First-principles data

Experimentally, Mg2Ge (Fm-3m) at ambient pressure has a bulk modulus of 54.6 GPa (Voigt average from measured stiffnesses). When cubic magnesium germanide (at 4.5 gigapascals) is calculated with DFT (PBE), the bulk elastic modulus is 69 GPa. When Al2As3Ga (P3m1, trigonal) is calculated with PET-OMAD-S (machine-learned potential), the bulk elastic modulus is 66 GPa. When rubidium superoxide (I4/mmm, tetragonal) is calculated with DFT (PBEsol), the bulk elastic modulus is 25 GPa. As measured, ZnS (zincblende, F-43m) at ambient pressure has a bulk modulus of 77 GPa (low-temperature limit). When zinc blende ZnS (at 2.5 gigapascals) is calculated with PET-OMAD-S (machine-learned potential), the bulk elastic modulus is 87 GPa. In the lab, CdSe (P63mc) shows a bulk modulus of 55 GPa. We ran DFT-LDA on zinc blende cadmium selenide and found that its bulk elastic modulus is 58 GPa. Experiment gives unstrained InP (F-43m) a bulk modulus of 71.1 GPa. We ran DFT (PBEsol) on cubic indium phosphide (F-43m, cubic) (under biaxial strain of -0.75% in the (111) plane) and found that its bulk elastic modulus is 70 GPa. When ordered Hg0.5Zn0.5Se (P3m1, trigonal) is calculated with DFT (PBEsol), the bulk elastic modulus is 56 GPa. When ordered Na0.5Li1.5O (Pn-3m, cubic) is calculated with DFT (PBEsol), the bulk elastic modulus is 71 GPa. We ran MACE-MPA-0 (machine-learned potential) on AgCo2Mo (P4/mmm, tetragonal) and found that its bulk elastic modulus is 179 GPa. We ran PET-OMAD-S (machine-learned potential) on C3Hf2Zr (I4/mmm, tetragonal) and found that its bulk elastic modulus is 223 GPa. When Nb (Im-3m) is measured, the bulk modulus is 170.2 GPa (298 K, isothermal). When bcc niobium is calculated with DFT (PBE), the bulk elastic modulus is 173 GPa. We ran DFT (PBEsol) on ordered Mg0.5Zn0.5O (P3m1, trigonal) and found that its bulk elastic modulus is 132 GPa. Measurements on LaH2 (Fm-3m) find a bulk modulus of 66.7 GPa (at room temperature, by high-pressure x-ray diffraction). When fluorite-type lanthanum dihydride (Fm-3m, cubic) is calculated with r2SCAN meta-GGA, the bulk elastic modulus is 64 GPa. When AlB2-type yttrium diboride (P6/mmm, hexagonal) is calculated with DFT (PBEsol), the bulk elastic modulus is 173 GPa. When RbI (Fm-3m) is measured, the bulk modulus is 10.6 GPa (rocksalt, 293 K). When rock salt rubidium iodide is calculated with DFT (PBE), the bulk elastic modulus is 9 GPa. As measured, KTaO3 (Pm-3m) at ambient pressure has a bulk modulus of 230 GPa. We ran PET-OMAD-S (machine-learned potential) on perovskite potassium tantalate (at 2 gigapascals) and found that its bulk elastic modulus is 201 GPa. We ran PET-OMAD-S (machine-learned potential) on SrAlGeH (P3m1) and found that its bulk elastic modulus is 50 GPa. We ran DFT (PBEsol) on NiRuSi2Ti (I-4m2, tetragonal) and found that its bulk elastic modulus is 191 GPa. When As4Cd3Li4Zn (P-43m, cubic) is calculated with PET-OMAD-S (machine-learned potential), the bulk elastic modulus is 52 GPa. We ran MACE-MPA-0 (machine-learned potential) on Cu2PtRh (I-4m2, tetragonal) and found that its bulk elastic modulus is 177 GPa. Measurements on LaP (Fm-3m) at ambient pressure find a bulk modulus of 67 GPa. We ran DFT (PBEsol) on rock salt lanthanum phosphide (Fm-3m, cubic) (at 2 gigapascals) and found that its bulk elastic modulus is 86 GPa. We ran DFT (PBEsol) on GaIn2N3 (P-3m1, trigonal) and found that its bulk elastic modulus is 191 GPa. In the lab, AlH3 (R-3c) at ambient pressure shows a bulk modulus of 40 GPa. When aluminum hydride (R-3c, rhombohedral) (at 6 gigapascals) is calculated with PET-OMAD-S (machine-learned potential), the bulk elastic modulus is 62 GPa. We ran PET-OMAD-S (machine-learned potential) on CNTaTi (P4/mmm, tetragonal) and found that its bulk elastic modulus is 283 GPa. Experimentally, ScB2 (P6/mmm) has a bulk modulus of 196 GPa (powder, high-pressure X-ray diffraction). We ran PET-OMAD-S (machine-learned potential) on AlB2-type ScB2 (P6/mmm) (at 20 GPa) and found that its bulk elastic modulus is 258 GPa. Experiment gives KBr (Fm-3m) a bulk modulus of 15.5 GPa (298 K). We ran DFT (PBE) on NaCl-type potassium bromide and found that its bulk elastic modulus is 14 GPa. We ran DFT (PBEsol) on Al2CoCu (Fm-3m, cubic) and found that its bulk elastic modulus is 161 GPa. We ran PET-OMAD-S (machine-learned potential) on AgTlY2 (Fm-3m, cubic) and found that its bulk elastic modulus is 64 GPa. We ran DFT (PBEsol) on CsCl-type CaPd (Pm-3m, cubic) and found that its bulk elastic modulus is 63 GPa. When Al6CuW (P4/mmm, tetragonal) is calculated with r2SCAN meta-GGA, the bulk elastic modulus is 124 GPa. When BaS (Fm-3m) is measured, the bulk modulus is 55.1 GPa (high-pressure X-ray diffraction). We ran DFT (PBEsol) on rock-salt BaS (Fm-3m) (at 0.5 GPa) and found that its bulk elastic modulus is 49 GPa. When Nb2TaTi (Fm-3m, cubic) is calculated with PET-MAD-S 1.6 (machine-learned potential), the bulk elastic modulus is 125 GPa.